First-principles data

Al5 B1 N3 P3 in Cm, at a pressure of 12 GPa; PET-OMat-S (machine-learned potential); V/N: 12.2 Å3/atom
Nb2W2SSe7 in P3m1, at 8 GPa; PBE+D3(BJ); V/N: 18.1 Å3/atom
ordered Na0.5Li0.5TaO2 in P-3m1, +0.8% equibiaxial strain in (0001); PET-OMat-S (machine-learned potential); V/N: 10.6 Å3/atom
molybdenum vanadium tin selenide (MoVSn2Se8) in P2/m, at a pressure of 4 GPa; rev-vdW-DF2; V/N: 21.5 Å3/atom
L12-ordered Au3Ag; LDA; V/N: 16.6 Å3/atom
Ga3N2Sb in P3m1; GGA-PBEsol; V/N: 16.0 Å3/atom
Na2SrGeS4 in I-42m; r²SCAN; V/N: 24.0 Å3/atom [measured: Na2SrGeS4 (R3c): volume 23.15 Å³/atom (296 K, diffraction)]
SnCd3S4 in Cmmm; GGA-PBEsol; V/N: 20.7 Å3/atom
ordered Hg0.25Cd0.75S0.5Se0.5 in P3m1, +1% equibiaxial strain in (0001); GGA-PBE; V/N: 28.5 Å3/atom
ordered Hf0.25Zr0.75O2 in Pmmm, at a pressure of 9 GPa; optB88-vdW; V/N: 10.8 Å3/atom
epsilon-FeSi in P2_13; GGA-PBEsol; V/N: 10.7 Å3/atom
cubic Sr2NiWO6; PET-OMat-S+D3(BJ) (machine-learned potential); V/N: 12.6 Å3/atom [measured: Sr2NiWO6 (I4/m): volume 12.22 Å³/atom (diffraction)]
MgI2 in P42/nmc; LDA; V/N: 37.7 Å3/atom [measured: MgI2 (P-3m1): volume 34.18 Å³/atom (150 K, diffraction)]
gold chloride (AuCl) in P4_2/ncm; rev-vdW-DF2; V/N: 24.9 Å3/atom
platinum palladium silicide (Pt3PdSi4) in Pm, +3.6% equibiaxial strain in (100); GGA-PBEsol; V/N: 15.4 Å3/atom
B6 N5 P1 in P-6m2; r2SCAN+D3(BJ); V/N: 10.1 Å3/atom
lead nickel thallium fluoride (PbNi2TlF9) in C2/c; PBE+U; V/N: 14.0 Å3/atom
Cd1 F3 H3 Si1 in Pmmm; GGA-PBEsol; V/N: 13.8 Å3/atom
Ge5S4Se6 in P-3m1, +2.4% biaxial strain in the (0001) plane; rev-vdW-DF2; V/N: 22.1 Å3/atom
Ge7 Si5 in Cm, -2.4% equibiaxial strain in (001); GFN1-xTB (tight binding); V/N: 22.7 Å3/atom
spinel Zr3N4; SevenNet-0+D3(BJ) (machine-learned potential); V/N: 13.7 Å3/atom [measured: Zr3N4 (I-43d): volume 10.94 Å³/atom (diffraction)]
Zr2CSn MAX phase in P63/mmc, +0.8% uniaxial strain along [11-20]; GGA-PBE; V/N: 18.2 Å3/atom
cesium cobalt zinc oxide (Cs2CoZn2O4) in C2/c; PBE+U; V/N: 17.5 Å3/atom
ordered Sn0.75Si0.25C in P-43m; SevenNet-l3i5 (machine-learned potential); V/N: 14.7 Å3/atom